CdCsSe3Sm (Cmcm) by rVV10 → energy of formation -1.36 eV per atom
CrO4Pb (P21/c) by DFT-r2SCAN → energy of formation -1.76 eV per atom [measured: formation enthalpy -225.2 kcal/mol (single crystal, 298 K)]
AlSb (F-43m) by DFT-HSE06 → energy of formation -0.29 eV per atom [measured: formation enthalpy -50.4 kJ/mol (zincblende, 298.15 K)]
Cu12S13Sb4 tetrahedrite by MS2 → energy of formation -0.16 eV per atom [measured: formation enthalpy -929.8 kJ/mol (powder, 298 K, EMF with a Cu+ solid electrolyte)]
ilmenite-type CoO3Ti by DFT-PBEsol → energy of formation -2.13 eV per atom [measured: formation enthalpy -1208 kJ/mol (298 K, Kubaschewski's thermochemical tables)]
Mn2Nb Laves phase by r2SCAN+rVV10 → energy of formation -0.07 eV per atom [measured: formation enthalpy -45.04 kJ/mol (C14 Laves, MgZn2-type, 298 K, drop isoperibolic calorimetry in Ni bath)]
B2 BrTl by r2SCAN+D3 → energy of formation -0.97 eV per atom [measured: formation enthalpy -172.7 kJ/mol (298 K)]
B3KO9Zn4 (P2/c) by DFT-HSE06 → energy of formation -2.06 eV per atom
Ag8Se6Sn (Pmn21) by revPBE (remark: it relaxed far from the starting structure) → energy of formation -0.14 eV per atom [measured: formation enthalpy -320.4 kJ/mol (EMF with Ag4RbI5 solid electrolyte)]
tarapacaite (CrK2O4) by SCAN → energy of formation -2.18 eV per atom [measured: formation enthalpy -1403.7 kJ/mol, or -2.0783 eV/atom (298 K)]
cyanospinel C4K2N4Zn by BEEF-vdW → energy of formation -0.23 eV per atom [measured: formation enthalpy -100 kJ/mol, or -0.09422 eV/atom (298 K)]
FeB-type SiTh by r2SCAN+rVV10 → energy of formation -0.73 eV per atom [measured: formation enthalpy -126 kJ/mol (298 K)]
KSb5S8 (Pc) by revPBE (remark: it relaxed far from the starting structure) → energy of formation -0.38 eV per atom
rock-salt CsH by HSE06+D3 → energy of formation -0.28 eV per atom [measured: formation enthalpy -49.9 kJ/mol (NaCl type, 298 K)]
GdRh2 (Fd-3m), r²SCAN-relaxed geometry by RPA → energy of formation -0.70 eV per atom [measured: formation enthalpy -196.2 kJ/mol, or -0.6778 eV/atom (powder, direct synthesis calorimetry)]
CePt (Cmcm) by B3LYP → energy of formation -1.53 eV per atom [measured: formation enthalpy -207.6 kJ/mol (298 K, high temperature calorimetry)]
B2 AlIr by PET-OMATPES (a learned potential that was trained on r2SCAN), at its own relaxed structure and not DFT's → energy of formation -1.06 eV per atom [measured: formation enthalpy -185.5 kJ/mol (powder, direct synthesis calorimetry)]
Al14Ca12O33 (I-4) by LAK → energy of formation -3.31 eV per atom [measured: Al14Ca12O33 (I-43d): formation enthalpy -19374 kJ/mol (298 K)]
O2Sr (I4/mmm) by vdW-DF3-opt2 → energy of formation -2.13 eV per atom [measured: formation enthalpy -153.6 kcal/mol (298 K)]
IrAs3 (Im-3) by revTPSS → energy of formation -0.37 eV per atom
CsGeSe4Sm (P212121) by BEEF-vdW → energy of formation -1.19 eV per atom
BTi (Pnma) by HSE06+D3 → energy of formation -1.00 eV per atom [measured: formation enthalpy -160 kJ/mol, or -0.829 eV/atom (298 K)]
hexagonal FeGe (P6/mmm) by optB88-vdW → energy of formation -0.09 eV per atom
AsRb3S11Ta2 (Cc) by DFT-PBEsol → energy of formation -0.87 eV per atom